DFT results

ZnCd2Se3 (P3m1) | r2SCAN | computed band gap 1.1 eV [expt.: ZnCd2Se3 (alloy, P63mc): band gap = 1.99 eV (295 K, photoluminescence)]